First-principles data

| Crystal | Symmetry | Case | Method | Remark | Result | experiment |
|---|---|---|---|---|---|---|
| Li7AsO2 | Fd-3m | (311) surface | DFT-r2SCAN | perhaps lowered by a distortion | surface energy γ 0.41 J m-2 | - |
| Al2MgSiO6 | R3, No. 146 | - | r²SCAN+rVV10 | - | magnetic moment per atom 0.00 μB/atom | - |
| Sc3SbTe3 | I4132, No. 214 | pair: Sb Te | a learned potential | - | ML-potential energy change for the most favourable interchange of two atoms (ML-relaxed cells, not DFT-relaxed) 0.67 eV; machine-learned potential energy difference, lowest competing ordering minus the given structure, in cells relaxed by that potential and not by DFT (smallest cells, or any size if clearly below that structure) 23 meV per atom | - |
| (10-10) Si25C23 surface | P3m1, No. 156 | - | DFT-r2SCAN | - | surface energy γ 2.18 J m-2 | - |
| Sc7PbB12Bi | P3m1, No. 156 | - | r²SCAN+rVV10 | - | theoretical density 5.52 g/cm3; energy relative to the most stable decomposition products 68 meV per atom; crystal binding energy relative to isolated atoms 6.08 eV/atom; density of states at the Fermi level 0.34 per eV per atom | - |
| Cu2Ti5O12 | P-1 | - | r²SCAN+U+rVV10 | - | shear modulus 60 GPa; Young's modulus 162 GPa | - |
| SnNb3 | P4/mmm, No. 123 | - | DFT-r2SCAN | - | enthalpy of formation 0.04 eV/atom | NbSn0.3333 (alloy, Pm-3n): formation enthalpy = -21.59 kJ/mol, or -0.1678 eV/atom (298 K, Knudsen effusion mass spectrometry at high temperature) |
| CaH3IO6 | R3, No. 146 | - | r²SCAN+rVV10 | - | magnetic moment per atom 0.00 μB/atom | - |
| TiAlLaSrO6 | F-43m, No. 216 | - | DFT-r2SCAN | - | bulk elastic modulus 200 GPa | - |
| Mo3Ni2O8 | P63mc, No. 186 | - | r²SCAN+rVV10 | - | theoretical density 6.35 g/cm3; energy relative to the most stable decomposition products 10 meV per atom; crystal binding energy relative to isolated atoms 5.75 eV/atom | - |
| Sn3O4F4 | Pbcn | - | r²SCAN+rVV10 | - | magnetic moment per atom 0.00 μB/atom | - |
| Ru7Ti6Mg | R-3, No. 148 | - | DFT-r2SCAN | - | bulk elastic modulus 217 GPa | - |
| (301) Co4Fe4Ti surface | I4/mmm, No. 139 | - | DFT-r2SCAN | - | surface energy γ 2.47 J m-2 | - |
| (111) Gd3Si6N11 surface | P4bm, No. 100 | - | DFT-r2SCAN | - | surface energy γ 1.91 J m-2 | - |
| Mn11ScGe11O33(BO3) | P1 | - | DFT-HSE06 | - | enthalpy of formation -1.94 eV/atom | - |
| PdZn10O12 | C2/m, No. 12 | - | DFT-HSE06 | - | magnetic moment per atom 0.00 μB/atom | - |